{"compound": "Hf₄PtAg", "space_group": "P4/mmm, #123", "method": "HISS", "remark": "without LO-TO splitting", "highest zone-center phonon [cm⁻¹]": 181}
{"compound": "Sr₂AuSb", "space_group": "Fm3̄m, #225", "method": "LDA", "volume [Å³ per atom]": 28}
{"compound": "PbO₂ (plumbic oxide)", "space_group": "Pnnm, #58", "system": "at 1.5 GPa", "method": "LDA", "remark": "doubtful: the cell may not be fully relaxed; without LO-TO splitting", "highest zone-center phonon [cm⁻¹]": 651, "experiment": "PbO2 (P42/mnm) at ambient pressure: highest zone-centre phonon = 653 cm⁻¹ (Raman)"}
{"compound": "V₂Os", "space_group": "P3̄m1, #164", "method": "r2SCAN", "density [g/cm³]": 12.12, "mean distance to the nearest neighbour [Å]": 2.561, "lattice constant a [Å]": 4.226, "lattice constant c [Å]": 5.177, "mean distance from the Os site to its 8 nearest neighbours [Å]": 2.592}
{"compound": "MgSnF6", "space_group": "Fm-3m", "system": "at 4 GPa", "method": "PBEsol", "static dielectric constant": 5}
{"compound": "ordered Ga₀.₇₅Al₀.₂₅P₀.₇₅Sb₀.₂₅", "space_group": "R3m, #160", "system": "on the lattice of Ga3AlAs3Sb", "method": "HISS", "theoretical smallest direct gap [eV]": 0.842}
{"compound": "SrCaSn", "space_group": "F4̄3m, #216", "method": "PET-OMat-S (machine-learned potential)", "remark": "without LO-TO splitting", "highest zone-center phonon [cm⁻¹]": 141}
{"compound": "CaMgSe₂", "space_group": "R3̄m, #166", "method": "EV93", "mean electronic relative permittivity": 5.723, "long-wavelength refractive index (mean over directions)": 2.392, "birefringence (extraordinary less ordinary index)": 0.010}